{"formula": "Ba1 Cu2 Mg1", "sg": "R-3m", "case": "Pb_Mg defect, 1 in 8", "xc": "r2SCAN", "lattice constant a [Å]": 4.547, "lattice constant c [Å]": 16.76, "mean distance from the doped site to its 6 nearest neighbours [Å]": 2.721, "change in volume per atom [%]": 0.680}
{"formula": "TiPdGe", "sg": "P-62m", "case": "Fe substituting for Pd, 1 in 9", "xc": "r2SCAN", "lattice constant a [Å]": 6.575, "lattice constant c [Å]": 3.700, "mean distance from the doped site to its 4 nearest neighbours [Å]": 2.440, "change in volume per atom [%]": -0.902}
{"formula": "monoclinic InVO4", "sg": "C2/m", "case": "Ir substituting for V (site 1 of 2), 1 in 4", "xc": "HSE06", "lattice constant a [Å]": 10.55, "lattice constant b [Å]": 9.121, "lattice constant c [Å]": 7.174, "mean distance from the doped site to its 4 nearest neighbours [Å]": 1.843, "change in volume per atom [%]": 0.670}
{"formula": "Co1 Cu1", "sg": "R-3m", "xc": "PBEsol", "lattice constant a [Å]": 2.475, "lattice constant c [Å]": 24.54, "density [g/cm³]": 9.374, "mean distance to the nearest neighbour [Å]": 2.431, "shortest distance between two atoms [Å]": 2.387}
{"formula": "Rh2Ni5Al7", "sg": "P2/m", "xc": "r2SCAN", "lattice constant a [Å]": 6.545, "lattice constant b [Å]": 2.886, "lattice constant c [Å]": 9.131}
{"formula": "VMo2CrN4", "sg": "P3m1", "xc": "PBEsol", "lattice constant a [Å]": 2.772, "lattice constant c [Å]": 10.80}
{"formula": "NbZn2Ga", "sg": "P4/mmm", "case": "Al substituting for Ga, 1 in 8", "xc": "r2SCAN", "lattice constant a [Å]": 3.875, "lattice constant c [Å]": 3.992, "mean distance from the doped site to its 12 nearest neighbours [Å]": 2.761, "change in volume per atom [%]": 0.062}
{"formula": "Ag3 Mg3 Pd2", "sg": "P-62m", "case": "Al_Mg defect, 1 in 9", "xc": "r2SCAN", "lattice constant a [Å]": 7.284, "lattice constant c [Å]": 2.963, "mean distance from the doped site to its 12 nearest neighbours [Å]": 2.851, "change in volume per atom [%]": -1.160}
{"formula": "Si8 Ti7 V1", "sg": "Pmmm", "case": "As_Si defect (next to 4 Si, 7 Ti and 1 V), 1 in 16", "xc": "r2SCAN", "lattice constant a [Å]": 4.294, "lattice constant b [Å]": 7.160, "lattice constant c [Å]": 7.497, "mean distance from the doped site to its 12 nearest neighbours [Å]": 2.812, "change in volume per atom [%]": 1.642}
{"formula": "Ca1 P2 Rh2", "sg": "I4/mmm", "case": "As_P defect, 10% As", "xc": "r2SCAN", "lattice constant a [Å]": 4.028, "lattice constant c [Å]": 9.749, "mean distance from the doped site to its 5 nearest neighbours [Å]": 2.463, "change in volume per atom [%]": 1.513}
{"formula": "Sr2InTaO6", "sg": "C2/m", "case": "S substituting for O (3-fold site), 1 in 24", "xc": "r2SCAN", "lattice constant a [Å]": 10.11, "lattice constant b [Å]": 5.753, "lattice constant c [Å]": 5.805, "mean distance from the doped site to its 2 nearest neighbours [Å]": 2.402, "change in volume per atom [%]": 3.091}
{"formula": "alpha-quartz germania", "sg": "P3_121", "xc": "r2SCAN", "lattice constant a [Å]": 4.988, "lattice constant c [Å]": 5.675, "experiment": "a = 4.972, c = 5.684 Å (trigonal, C8 type)"}
{"formula": "B2 Cu5 Pd5", "sg": "F-43m", "case": "C_B defect, 1 in 4", "xc": "r2SCAN", "lattice constant a [Å]": 10.51, "mean distance from the doped site to its 6 nearest neighbours [Å]": 2.142, "change in volume per atom [%]": -0.170}
{"formula": "Fe2Pt2Ni3", "sg": "I4/mmm", "case": "Pb substituting for Pt, 1 in 10", "xc": "r2SCAN", "lattice constant a [Å]": 2.668, "lattice constant c [Å]": 25.07, "mean distance from the doped site to its 12 nearest neighbours [Å]": 2.753, "change in volume per atom [%]": 1.772}
{"formula": "Mg2 Se3 Te2 Zn3", "sg": "Cm", "xc": "r2SCAN", "lattice constant a [Å]": 14.01, "lattice constant b [Å]": 4.211, "lattice constant c [Å]": 10.37}
{"formula": "S4 V1 W1", "sg": "P-3m1", "case": "Sc_V defect, 1 in 6", "xc": "r2SCAN+D3(BJ)", "lattice constant a [Å]": 3.200, "lattice constant c [Å]": 24.33, "mean distance from the doped site to its 6 nearest neighbours [Å]": 2.509, "change in volume per atom [%]": 1.574}
{"formula": "pentavanadium octasulfide (V5S8)", "sg": "C2/m", "case": "Br_S defect (site 2 of 3), 1 in 16", "xc": "r2SCAN", "lattice constant a [Å]": 11.42, "lattice constant b [Å]": 6.753, "lattice constant c [Å]": 8.092, "mean distance from the doped site to its 3 nearest neighbours [Å]": 2.541, "change in volume per atom [%]": 3.098}
{"formula": "Nb1 Sn1 Ta1", "sg": "I4mm", "xc": "r2SCAN", "lattice constant a [Å]": 3.546, "lattice constant c [Å]": 9.091, "density [g/cm³]": 11.41, "mean distance to the nearest neighbour [Å]": 2.898, "shortest distance between two atoms [Å]": 2.866}
{"formula": "Cr1 Rh2 Sn1", "sg": "I4/mmm", "case": "In_Sn defect, 1 in 8", "xc": "PBEsol", "lattice constant a [Å]": 4.037, "lattice constant c [Å]": 7.218, "mean distance from the doped site to its 12 nearest neighbours [Å]": 2.760, "change in volume per atom [%]": -0.046}
{"formula": "Ca2 N1 Sr1 Zn1", "sg": "Pmmm", "case": "K_Sr defect, 1 in 6", "xc": "r2SCAN", "lattice constant a [Å]": 4.845, "lattice constant b [Å]": 4.855, "lattice constant c [Å]": 5.333, "mean distance from the doped site to its 2 nearest neighbours [Å]": 2.862, "change in volume per atom [%]": 0.629}
{"formula": "antiperovskite K3OI", "xc": "PBEsol", "lattice constant a [Å]": 5.242, "experiment": "a = 5.283 Å (diffraction structure determination)"}
{"formula": "Ta3 W2", "sg": "I4/mmm", "xc": "r2SCAN", "lattice constant a [Å]": 3.241, "lattice constant c [Å]": 16.23}
{"formula": "Mg1 Mo1 N2", "sg": "P6_3/mmc", "case": "Ga_Mg defect, 1 in 8", "xc": "r2SCAN", "lattice constant a [Å]": 2.909, "lattice constant c [Å]": 10.57, "mean distance from the doped site to its 6 nearest neighbours [Å]": 2.123, "change in volume per atom [%]": 0.432}
{"formula": "CuS2", "sg": "Pa-3", "xc": "r2SCAN", "lattice constant a [Å]": 5.783, "experiment": "a = 5.79 Å (cubic, synthesised at high pressure)"}